Simulation summary

When Ir4 W1 (I4/m) is calculated with r2SCAN, the ρ is 21.86 g cm⁻³, the mean nearest-neighbor separation is 2.702 angstrom, the unit-cell parameter a is 6.110 angstrom, the c lattice constant is 3.877 angstrom and the average distance from the Ir site to its 12 nearest neighbors is 2.738 angstrom. We ran r2SCAN on In1 Ir1 Y1 (C2/m) and found that its ρ is 9.871 g cm⁻³, its mean nearest-neighbor separation is 2.710 angstrom, its unit-cell parameter a is 11.17 angstrom, its b lattice parameter is 4.624 angstrom, its c lattice constant is 5.241 angstrom and its β angle of the conventional unit cell is 100.3 deg. When Pt1 Si3 Sr1 (I4mm) is calculated with r2SCAN, the ρ is 6.581 g cm⁻³, the mean nearest-neighbor separation is 2.594 angstrom, the unit-cell parameter a is 4.324 angstrom, the c lattice constant is 9.905 angstrom and the average distance from the Si site to its first coordination shell is 2.517 angstrom. When Pt1 Si3 Sr1 (I4mm) is measured, a = 4.313 Å (X-ray powder diffraction). When La2Pd3CuIn4 (P-4m2) is calculated with r2SCAN, the ρ is 8.191 g cm⁻³, the mean nearest-neighbor separation is 2.798 angstrom, the unit-cell parameter a is 4.641 angstrom, the c lattice constant is 10.54 angstrom and the average distance from the In site to its first coordination shell is 2.668 angstrom. When As1 B1 Ga1 Sb1 (Pmm2) is calculated with r2SCAN, the ρ is 5.597 g cm⁻³, the mean nearest-neighbor separation is 2.294 angstrom, the unit-cell parameter a is 3.811 angstrom, the b lattice parameter is 3.854 angstrom, the c lattice constant is 5.600 angstrom and the average distance from the Sb site to its 4 nearest neighbors is 2.439 angstrom. When Cr1 Mo1 N5 Nb3 (Imm2) is calculated with r2SCAN, the ρ is 8.014 g cm⁻³, the mean nearest-neighbor separation is 2.129 angstrom, the unit-cell parameter a is 3.029 angstrom, the b lattice parameter is 4.275 angstrom, the c lattice constant is 15.90 angstrom and the average distance from the Mo site to its 6 nearest neighbors is 2.205 angstrom. When Au8 Ga4 Li1 Mg1 Zn2 (I4/mmm) is calculated with r2SCAN, the ρ is 12.88 g cm⁻³, the mean nearest-neighbor separation is 2.755 angstrom, the unit-cell parameter a is 6.261 angstrom, the c lattice constant is 13.27 angstrom and the average distance from the Au site to its 14 nearest neighbors is 2.949 angstrom. When Fe3 Ga1 Tl2 (P4/mmm) is calculated with PBEsol, the ρ is 11.60 g cm⁻³, the mean nearest-neighbor separation is 2.600 angstrom, the unit-cell parameter a is 3.141 angstrom, the c lattice constant is 9.372 angstrom and the average distance from the Tl site to its 8 nearest neighbors is 2.833 angstrom. When Ga3 In2 N8 Y3 (P2/m) is calculated with HSE06, the ρ is 6.782 g cm⁻³, the mean nearest-neighbor separation is 2.132 angstrom, the unit-cell parameter a is 5.614 angstrom, the b lattice parameter is 3.291 angstrom, the c lattice constant is 10.98 angstrom and the β angle of the conventional unit cell is 99.39 deg. We ran PBEsol on As1 Hg1 P1 Sr2 (Cmc21) and found that its ρ is 5.911 g cm⁻³, its mean nearest-neighbor separation is 2.807 angstrom, its unit-cell parameter a is 4.359 angstrom, its b lattice parameter is 16.39 angstrom, its c lattice constant is 7.576 angstrom and its average distance from the Hg site to its 4 nearest neighbors is 2.733 angstrom. We ran PBEsol on MgCdC2N4 (R-3m) and found that its ρ is 3.751 g cm⁻³, its mean nearest-neighbor separation is 1.496 angstrom, its unit-cell parameter a is 3.394 angstrom, its c lattice constant is 28.85 angstrom and its average distance from the Cd site to its 6 nearest neighbors is 2.328 angstrom. When Na2HgSiSe3Te (Cm) is calculated with PBEsol, the ρ is 4.885 g cm⁻³, the mean nearest-neighbor separation is 2.512 angstrom, the unit-cell parameter a is 8.179 angstrom, the b lattice parameter is 8.113 angstrom, the c lattice constant is 6.981 angstrom and the β angle of the conventional unit cell is 110.3 deg. When Au3 V2 (I4/mmm) is calculated with r2SCAN, the ρ is 14.62 g cm⁻³, the mean nearest-neighbor separation is 2.750 angstrom, the unit-cell parameter a is 2.803 angstrom, the c lattice constant is 20.03 angstrom and the average distance from the V site to its 12 nearest neighbors is 2.779 angstrom. When Mg4 Ni3 Pd3 Ta2 (P4/mmm) is calculated with r2SCAN, the ρ is 8.901 g cm⁻³, the mean nearest-neighbor separation is 2.673 angstrom, the unit-cell parameter a is 4.075 angstrom, the c lattice constant is 10.72 angstrom and the average distance from the Ni site to its 12 nearest neighbors is 2.769 angstrom. When Cu1 S6 Y3 (P-1) is calculated with r2SCAN, the ρ is 3.908 g cm⁻³, the mean nearest-neighbor separation is 2.496 angstrom, the unit-cell parameter a is 4.135 angstrom, the b lattice parameter is 6.620 angstrom, the c lattice constant is 8.356 angstrom and the average distance from the S site to its first coordination shell is 2.586 angstrom. We ran r2SCAN on ordered Sr6AgIn0.5Ga0.5 (Cmmm) and found that its ρ is 3.519 g cm⁻³, its mean nearest-neighbor separation is 3.549 angstrom, its unit-cell parameter a is 8.061 angstrom, its b lattice parameter is 21.07 angstrom, its c lattice constant is 8.065 angstrom and its average distance from the Ga site to its 8 nearest neighbors is 3.375 angstrom. We ran r2SCAN on Mg1 Pb2 S1 Sn1 Te3 (Pm) and found that its ρ is 6.567 g cm⁻³, its mean nearest-neighbor separation is 2.875 angstrom, its unit-cell parameter a is 7.714 angstrom, its b lattice parameter is 4.343 angstrom, its c lattice constant is 7.859 angstrom and its β angle of the conventional unit cell is 111.0 deg. We ran r2SCAN on La1 Ru1 Zn4 (F-43m) and found that its ρ is 8.313 g cm⁻³, its mean nearest-neighbor separation is 2.723 angstrom, its unit-cell parameter a is 7.372 angstrom and its average distance from the La site to its 16 nearest neighbors is 3.095 angstrom. When MnFe2Pt2Pd5 (P4/mmm) is calculated with r2SCAN, the ρ is 12.45 g cm⁻³, the mean nearest-neighbor separation is 2.683 angstrom, the unit-cell parameter a is 2.749 angstrom, the c lattice constant is 19.22 angstrom and the average distance from the Pd site to its 12 nearest neighbors is 2.740 angstrom. When rock-salt CdS (Fm-3m) is calculated with r2SCAN, the ρ is 5.896 g cm⁻³, the mean nearest-neighbor separation is 2.730 angstrom, the unit-cell parameter a is 5.460 angstrom and the average distance from the Cd site to its 6 nearest neighbors is 2.730 angstrom. As measured, it has a = 5.464 Å (powder). As measured, CdS (hexagonal, P63mc) has a density of 4.82 g/cm³ (298 K). We ran r2SCAN on B3 N4 Sc1 (Amm2) and found that its ρ is 3.417 g cm⁻³, its mean nearest-neighbor separation is 1.598 angstrom, its unit-cell parameter a is 2.733 angstrom, its b lattice parameter is 6.658 angstrom, its c lattice constant is 7.128 angstrom and its average distance from the Sc site to its 4 nearest neighbors is 1.985 angstrom. When ordered CsCaP0.5As0.5 (P21/m) is calculated with HSE06, the ρ is 3.453 g cm⁻³ and the mean nearest-neighbor separation is 3.186 angstrom. We ran r2SCAN on ordered Sn0.5Ge1.5C3 (I-4m2) and found that its ρ is 5.907 g cm⁻³, its mean nearest-neighbor separation is 1.911 angstrom, its unit-cell parameter a is 3.167 angstrom, its c lattice constant is 22.92 angstrom and its average distance from the C site to its 4 nearest neighbors is 1.933 angstrom. When ordered TiV3Si0.5Ge1.5 (C2) is calculated with PBEsol, the ρ is 6.360 g cm⁻³, the mean nearest-neighbor separation is 2.466 angstrom, the unit-cell parameter a is 8.323 angstrom, the b lattice parameter is 8.098 angstrom, the c lattice constant is 5.015 angstrom and the β angle of the conventional unit cell is 90.03 deg.